Calculated properties

Cu2MgO8P2 (P21/c, monoclinic), temperature: 300 by Boltzmann equation in r²SCAN+U => average frequency-normalised phonon broadening at 300 K from r2SCAN+U Boltzmann transport calculations 3.60 %, coherence fraction κC/κL at 300 K (r2SCAN+U, BTE) 18.00 %
calcium cadmium arsenide (Ca2CdAs2) (Cmc21, orthorhombic) by r2SCAN meta-GGA => calculated band gap 1.35 eV [experiment: band gap 1.0 eV (UV/vis absorption)]
LaO4Y (Cm, monoclinic) by perturbation theory (r²SCAN) => optical dielectric constant (AMSET input) 4.0
Ge2O5Sr (Pbam, orthorhombic), (111) surface by r2SCAN meta-GGA => γ_surf 0.96 J/m2
magnesium chromium fluoride (MgCrF6) (R-3, rhombohedral) by r2SCAN meta-GGA => magnetic moment per atom 0.25 μB per atom
TiVCu (P4/nmm), (110) surface by r2SCAN meta-GGA => γ_surf 2.07 J/m2
CdGeIn2N4 (I-42m, tetragonal) by derived from AMSET without the carriers' screening of phonons (r²SCAN's bands fitted to HSE06's, with spin-orbit coupling), and from the phonons' Boltzmann equation (r²SCAN) => ZT_max (p-type, T = 300 K, calculated κph) 0.0148
tetragonal perovskite lead titanate, (111) surface by DFT (PBEsol) => γ_surf 0.90 J/m2